Calculated properties

With vdW-DF3-opt2, we obtain for SrLa2 in #139 a volume per atom of 40.1 A^3/atom. Calculations on FeCo4Pd in P3m1 with EAM (force field) yield a volume per atom of 11.9 A^3/atom. With PBEsol, we obtain for ordered Na0.5Li0.5ScTe2 in #82 a volume per atom of 35.2 A^3/atom. Calculations on CdHfN2 in #156 with HISS yield a volume per atom of 13.5 A^3/atom. With LDA, we obtain for periclase (magnesium monoxide) (uniaxially strained by +1% along [111]) a volume per atom of 9.2 A^3/atom. Experimentally, unstrained MgO (Fm-3m) has a volume of 9.35 Å³/atom (300 K, diffraction). Calculations on Zr2N in #58 with MS-PBEl yield a volume per atom of 16.2 A^3/atom. With r²SCAN, we obtain for Ga7P2As2Sb3 in I-4m2 a volume per atom of 24.5 A^3/atom. With PET-OMat-S (machine-learned potential), we obtain for Ta2N in P-31m a volume per atom of 13.5 A^3/atom. With PBEsol, we obtain for Y2La2ON3 in #6 a volume per atom of 15.8 A^3/atom. With PBEsol, we obtain for Cd3In2GaSb3S3 in #8 a volume per atom of 28.7 A^3/atom. With r²SCAN, we obtain for RhCo5 in #123 a volume per atom of 11.5 A^3/atom. Calculations on KNa2Sb in #225 with PET-OMat-S (machine-learned potential) yield a volume per atom of 29.8 A^3/atom.